Calculated properties

GGA-PBE run on Zn3SeTe2 (P3m1) finished: formation energy = -0.52 eV per atom
r²SCAN+rVV10 run on WSSe (P-3m1) (remark: doubtful: it includes the strain energy of another functional's geometry) finished: formation energy = -0.78 eV per atom
GGA-PBE run on Ca2NH (dicalcium nitride hydride) (P-3m1) finished: formation energy = -0.72 eV per atom
GGA-PBEsol run on RbGaOSe (Pmm2) finished: formation energy = -1.11 eV per atom
GGA-PBE run on TbLa2Mn9Pb6 (P6/mmm) finished: formation energy = 0.24 eV per atom
r²SCAN+rVV10 run on Ti6GaSb (P-6m2) (remark: doubtful: it includes the strain energy of another functional's geometry) finished: formation energy = -0.38 eV per atom
PBE+U run on GdCu4Ga4Al4 (I4/mmm) finished: formation energy = -0.27 eV per atom
r²SCAN run on cubic Y2O3 (Ia-3) (remark: doubtful: it includes the strain energy of another functional's geometry) finished: formation energy = -3.88 eV per atom [lab value: formation enthalpy -1905.3 kJ/mol (298 K)]
GGA-PBEsol run on CoNi2Si6 (I4/mmm) finished: formation energy = -0.52 eV per atom
GGA-PBEsol run on HfTiSiGe (Pmm2) finished: formation energy = -0.54 eV per atom
LDA run on InBN2 (P-6m2) finished: formation energy = 0.99 eV per atom
rSCAN run on Au2CuSn (P-6m2) (remark: doubtful: it includes the strain energy of another functional's geometry) finished: formation energy = 0.07 eV per atom
SCAN run on LiH2OCl (Cmcm) (remark: doubtful: it includes the strain energy of another functional's geometry) finished: formation energy = -1.50 eV per atom [lab value: formation enthalpy -1.477 eV/atom (powder, 298.15 K, National Bureau of Standards evaluation of thermochemical measurements)]
MACE-MPA-0 (machine-learned potential) run on GeGa2Se2Te2 (R-3m) (remark: doubtful: it includes the strain energy of another functional's geometry) finished: formation energy = -0.11 eV per atom
LDA run on Sr2MnPtO6 (P4/mmm) (remark: doubtful: it includes the strain energy of another functional's geometry) finished: formation energy = -2.10 eV per atom
PBE+U run on Ag5CoF8 (R-3m) finished: formation energy = -1.48 eV per atom